scheelite gadolinium niobate(001) surface, film 8.3 angstroms in thickness
functional: HSEsol
calculated E_gap: 5.21 eV
experiment: bulk GdNbO4 (monoclinic fergusonite, C2/c): band gap = 4.93 eV (powder, UV-vis diffuse reflectance)

AgBS2, (100) surface slab, film thickness ~13 Å, plane indexed on the ordered lattice, Te replacing the outermost S atoms
functional: HISS
calculated E_gap: 2.02 eV

Ti2FeCoSb2 (space group I-42d)
functional: r²SCAN
calculated E_gap: 0.00 eV

HfCuGeSi(101) surface (space group P4/nmm), film 10.3 angstroms in thickness
functional: GGA-PBEsol
calculated E_gap: 0.00 eV

Ag2AlBO4(100) surface (space group I-4), film 9.6 angstroms in thickness
functional: HSE
calculated E_gap: 2.40 eV

AgCu3, (110) surface slab, ~8 Å thick ({100} of the parent cubic lattice)
functional: HSE
calculated E_gap: 0.00 eV

Sr2MgBi2(100) surface (space group Cmc2_1), film 7.3 angstroms in thickness
functional: HSE
calculated E_gap: 0.47 eV

IrAsTe (space group P213)
functional: AM05
calculated E_gap: 0.83 eV